Benchmark for Eu3OsO7 (Cmcm)

### Volume
| source | value | notes |
|---|---|---|
| experiment | 13.43 Å³/atom | diffraction |
| r2SCAN meta-GGA | 13.45 Å³/atom | calculated |